We ran RPBE+D3 on the neutral Se vacancy (site 3 of 3) in a sheet of ordered As₂S₁.₅Se₁.₅ (30-atom cell) (remark: doubtful) and found that its ionisation energy is 5.12 eV.
When a sheet of InSbTe3 (R3m) (2 layers) is calculated with PBE+D3(BJ) (remark: doubtful), the ionisation energy is 4.33 eV.
We ran r2SCAN on a nanosheet of CrBr₃ and found that its ionisation energy is 7.04 eV.
We ran vdW-DF-cx on a nanosheet of monoclinic Hf₂ZrSe₆ (C2/m, #12) (2 layers) and found that its ionisation energy is 5.56 eV.
When the (010) surface of Mg2SnS3 (Immm) (13.7 Å film) is calculated with PBE, the ionisation energy is 4.53 eV.
We ran PBE+D3 on a nanosheet of monoclinic BiSbSeTe₂ (C2/m, #12) (1 layer) and found that its ionisation energy is 5.04 eV.
When the (11-20) surface of InAlPAs (P3m1) (4.1 Å film) is calculated with PBE, the ionisation energy is 5.57 eV.
We ran r2SCAN on the (001) surface of rutile HfO2 (P42/mnm) (6.4 Å film) and found that its ionisation energy is 6.72 eV.
When the (11-20) surface of trigonal Ga₂NP (P3m1, #156) (7.0 Å film) is calculated with PBEsol, the ionisation energy is 5.34 eV.
Measurements on SiO2 (amorphous) find an ionisation energy of 9.4 eV. We ran PBE on the (001) surface of stishovite (SiO₂) (P4₂/mnm, #136) (5.4 Å film) and found that its ionisation energy is 7.91 eV.
We ran PBE on a sheet of H2Al2SO3 (remark: doubtful) and found that its ionisation energy is 2.94 eV.
We ran LDA on the (10-10) surface of wurtzite MgTe (4.0 Å film) and found that its ionisation energy is 5.99 eV.
When a sheet of W2MoS6 (Cm) (2 layers) is calculated with rVV10 (remark: doubtful), the ionisation energy is 5.35 eV.
When the (100) surface of orthorhombic CuAlO₂ (Pna2₁, #33) (13.0 Å film) is calculated with PBEsol, the ionisation energy is 4.88 eV.
We ran PBEsol on the (11-20) surface of rhombohedral In₂Al₃P₄As (R3m, #160) (8.0 Å film) and found that its ionisation energy is 5.51 eV.
We ran LDA on the (001) surface of cubic HfOS (P2₁3, #198) (5.6 Å film) and found that its ionisation energy is 5.89 eV.
Experiment gives MgO (Fm-3m) an ionisation energy of 6.7 eV (MIES). When the (110) surface of MgO (Fm-3m) (9.0 Å film) is calculated with r2SCAN+D4, the ionisation energy is 4.83 eV.
In experiments on ZnO (P63mc), the ionisation energy is 7.92 eV. When the (110) surface of zinc-blende ZnO (6.5 Å film) is calculated with HSE06@PBE, the ionisation energy is 7.51 eV.
When a nanosheet of LuTlPI is calculated with AM05 (remark: doubtful), the ionisation energy is 5.16 eV.
When the (100) surface of orthorhombic SrZrO₃ (Pnma, #62) (11.8 Å film) is calculated with PBE, the ionisation energy is 5.76 eV.
When the (001) surface of Ruddlesden-Popper Ba2PbO4 (I4/mmm) (13.3 Å film) is calculated with optB88-vdW, the ionisation energy is 3.70 eV.
We ran r2SCAN on the (11-20) surface of rhombohedral In₃Ga₂As₃Sb₂ (R3m, #160) (8.6 Å film) and found that its ionisation energy is 4.98 eV.
We ran rev-vdW-DF2 on a sheet of GeBiInTe4 (R3m) (1 layer) (remark: doubtful) and found that its ionisation energy is 5.36 eV.
We ran r2SCAN+rVV10 on a sheet of MoSSe (Cm) (5 layers) (remark: doubtful) and found that its ionisation energy is 5.40 eV.
When the (001) surface of rock-salt ScN (Fm-3m) (4.5 Å film) is calculated with PW91, the ionisation energy is 3.08 eV.
We ran HSEsol on a nanosheet of ordered AlTe₀.₅S₀.₅ (remark: doubtful) and found that its ionisation energy is 5.47 eV.
We ran PBE on the (11-20) surface of rhombohedral ordered Cd₀.₈Hg₀.₂S (R3m, #160) (8.4 Å film) and found that its ionisation energy is 5.91 eV.
We ran r2SCAN on the (11-20) surface of trigonal ordered HgS₀.₅Se₀.₅ (P3m1, #156) (6.4 Å film) and found that its ionisation energy is 5.85 eV.
We ran LDA on the (001) surface of CaMgSi (Pnma) (16.5 Å film) and found that its ionisation energy is 2.78 eV.
In experiments on ZrS2 (P-3m1), the ionisation energy is 6.9 eV (single crystal, (001) face, photoemission threshold). We ran PBEsol on the (001) surface of monoclinic ZrS₂ (P2₁/c, #14) (15.6 Å film) and found that its ionisation energy is 5.42 eV.
We ran PBE on the (001) surface of Ir2SbAsS2 (P21) (17.7 Å film) and found that its ionisation energy is 4.95 eV.
When the (010) surface of monoclinic Si₂GeN₄ (P2₁/m, #11) (4.5 Å film) is calculated with PBEsol, the ionisation energy is 6.11 eV.